Task: estimate the PBE result for LiRhPtBi (F-43m).
Answer: volume 17.0 Å³/atom

Task: estimate the PBEsol result for La$_{2}$YAlO$_{6}$ (P3m1).
Answer: electron band mass 0.61 m₀

Q: What does PBE give for Hf$_{2}$Zr$_{2}$NbN$_{5}$ (I4/mmm) (under an applied pressure of 10 GPa)?
A: The unit cell dimension a is 3.166 Å, the length of lattice vector c is 22.51 Å, the theoretical density is 10.34 g cm⁻³, the mean NN distance is 2.221 Å, the shortest Nb–neighbor distance in the first coordination shell is 2.239 Å and the longest Nb–X distance (X = first-shell neighbor) is 2.248 Å.

Task: estimate the r2SCAN result for hcp Ru (+2.25% (0001) biaxial strain, out-of-plane dimension fixed).
Answer: density of states N(E) averaged over approximately E$_{F}$ ± 0.2 eV 0.802 states/eV per atom, average Fermi velocity 6.744 10⁵ m/s, strain energy 30.51 meV/atom and mean biaxial stress (tension positive) 15.61 GPa

Q: What does rev-vdW-DF2 give for an isolated sheet of GeSSe (in the unit cell of SnSSe) (remark: doubtful)?
A: The E$_{vac}$ − E$_{VBM}$ is 7.04 eV.

Task: estimate the PBEsol result for LaPd$_{3}$ (Pm-3m) (in the unit cell of ScPd$_{3}$).
Answer: density of states N(E) averaged over approximately E$_{F}$ ± 0.2 eV 0.208 states/eV per atom and average Fermi velocity 8.195 10⁵ m/s

Q: What does rigid-ion Morse (force field) give for Ba$_{2}$ZrTiO$_{6}$ (Amm2) (remark: doubtful)?
A: The volume is 13.9 Å³/atom.

Q: What does MACE-MPA-0 (machine-learned potential) give for TiTaGe2Si2 (F222)?
A: The lowest zone-centre optic mode frequency (negative when imaginary) is 103.5 cm⁻¹.

Task: estimate the PBEsol result for Sn2Si3Ge5 (R3m).
Answer: volume 24.1 Å³/atom

In the lab, PdBi (P63/mmc) shows a volume of 22.04 Å³/atom (diffraction).
Task: estimate the SevenNet-l3i5 (machine-learned potential) result for PdBi (P6$_{3}$/mmc).
Answer: volume 23.2 Å³/atom

Q: What does PBE give for BaNi$_{2}$PAs (I4mm) ((001)-plane biaxial strain: +1%) (remark: doubtful: the k-mesh, or the interpolation on it, may be too coarse)?
A: The density of states N(E) averaged over approximately E$_{F}$ ± 0.2 eV is 0.737 states/eV per atom.

Task: estimate the PBE result for Ta$_{3}$NbN$_{4}$O$_{4}$ (Cm).
Answer: calculated VBM–CBM gap 2.01 eV

Q: What does PBE give for TiSi$_{3}$O$_{8}$ (R3m) (under an applied pressure of 1.5 GPa)?
A: The unit cell dimension a is 5.380 Å, the length of lattice vector c is 26.98 Å, the theoretical density is 1.915 g cm⁻³, the mean NN distance is 1.630 Å and the ⟨d$_{NN}$⟩ (Ti site, 4-fold coordination) is 1.785 Å.

Q: What does MACE-MPA-0+D3(BJ) (machine-learned potential) give for CuPt-type InGaP$_{2}$ ((0001)-plane biaxial strain: +0.75%)?
A: The lowest zone-centre optic mode frequency (negative when imaginary) is 66.27 cm⁻¹.

Experiment gives unstrained CaS (Fm-3m) a band gap of 4.4 eV (indirect).
Q: What does GW (G0W0@LDA) give for rocksalt CaS (uniaxial strain ∥ [001]: +1%)?
A: The calculated VBM–CBM gap is 4.27 eV.

Task: estimate the LDA result for PbSnO$_{3}$ (Amm2) ((010)-plane biaxial strain: +0.75%).
Answer: strain energy 1.196 meV/atom and mean biaxial stress (tension positive) 1.914 GPa

Task: estimate the PBE result for pyrochlore Cd$_{2}$Ta$_{2}$O$_{7}$.
Answer: calculated smallest direct gap 2.412 eV

When MgI2 (P-3m1) is measured, the volume is 34.18 Å³/atom (150 K, diffraction).
Q: What does LDA give for MgI$_{2}$ (P6$_{3}$mc)?
A: The volume is 32.1 Å³/atom.

Task: estimate the PBEsol result for vacancy-ordered double perovskite Cs2PtCl6 (Fm-3m).
Answer: Poisson's ratio (Voigt–Reuss–Hill average) 0.259, longitudinal acoustic velocity (polycrystalline average) 2.239 km s⁻¹, aggregate shear-wave velocity V$_{S}$ 1.277 km s⁻¹ and Debye temperature Θ$_{D}$ from the average sound velocity 137.1 K

In experiments on unstrained TiO2 (anatase, I41/amd), the hole mass is 0.8 m_e (298 K).
Q: What does rev-vdW-DF2 give for rutile TiO$_{2}$ (P4$_{2}$/mnm) ([001], [100] shear strain component = +1.5%) (remark: doubtful: the cell may not be fully relaxed)?
A: The direction-averaged hole mass m$_{h}$ (harmonic mean) is 2.904 m₀, the strain energy is 0.814 meV/atom and the shearing stress (τ) is 1.784 GPa.

Q: What does PBEsol give for zincblende FeN (F-43m) (uniaxial strain ∥ [110]: -0.8%)?
A: The density of states N(E) averaged over approximately E$_{F}$ ± 0.2 eV is 0.644 states/eV per atom, the average Fermi velocity is 3.708 10⁵ m/s, the strain energy is 0.439 meV/atom and the uniaxial stress (+ tensile, − compressive) is -1.851 GPa.

Task: estimate the LDA result for MgZnO$_{2}$ (C2/m) (uniaxial strain ∥ [100]: -1.2%) (remark: doubtful).
Answer: direction-averaged hole mass m$_{h}$ (harmonic mean) 0.936 m₀

Q: What does GFN1-xTB (tight binding) give for wurtzite SiGe (P6$_{3}$mc)?
A: The bulk modulus is 76 GPa.

Measurements on ZnS (phase not stated) find a formation enthalpy of -205.6 kJ/mol (298 K).
Task: estimate the PBEsol result for ZnS (P3m1) (remark: doubtful: it includes the strain energy of another functional's geometry).
Answer: ΔH$_{f}$ -0.82 eV atom⁻¹

Task: estimate the r2SCAN+rVV10 result for Ge$_{8}$SSe$_{7}$ (Pm).
Answer: ΔH$_{f}$ -0.23 eV atom⁻¹

Q: What does PET-OMat-S (machine-learned potential) give for La2CoTiO6 (Fm-3m)?
A: The volume is 12.1 Å³/atom.

Task: estimate the PBE result for LuGaO$_{3}$ (P6$_{3}$/mmc) (in the unit cell of LuAlO$_{3}$).
Answer: electron band mass 0.33 m₀

Task: estimate the PBEsol result for CuAlAsCl (R3m) ((0001)-plane biaxial strain: +2.4%).
Answer: electron band mass 0.18 m₀

Task: estimate the rSCAN result for A15 V$_{3}$Ga (Pm-3n) (under an applied pressure of 16 GPa).
Answer: density of states at the Fermi level 1.813 states/eV per atom

Task: estimate the r2SCAN result for Pt$_{2}$Cu$_{3}$Al$_{5}$ (P4/mmm) ((001)-plane biaxial strain: +1.5%).
Answer: mean biaxial stress (tension positive) 2.263 GPa

Q: What does PBEsol give for PtCu$_{3}$ (Pm-3m)?
A: The density of states N(E) averaged over approximately E$_{F}$ ± 0.2 eV is 0.449 states/eV per atom, the Voigt–Reuss–Hill shear modulus is 64.74 GPa, the Hill-averaged Young's modulus is 175.1 GPa, the elastic constant C$_{11}$ is 243.9 GPa, the elastic constant C$_{12}$ is 174.1 GPa and the elastic constant C$_{44}$ is 97.80 GPa.

Task: estimate the LDA result for Hf$_{3}$Zr$_{2}$N$_{5}$ (I4/mmm) ([100], [001] shear strain component = +6.75%).
Answer: density of states N(E) averaged over approximately E$_{F}$ ± 0.2 eV 0.300 states/eV per atom, strain energy 21.40 meV/atom and shearing stress (τ) 9.073 GPa